Computed values

In experiments on NbAs (I41md), the volume is 17.39 Å³/atom (diffraction). At the SevenNet-l3i5 (machine-learned potential) level, tetragonal NbAs (space group I41md, no. 109) shows an average volume per atom of 17.9 Å³ per atom. At the PBEsol level, ScBSb2 (space group Amm2) shows an average volume per atom of 20.6 Å³ per atom.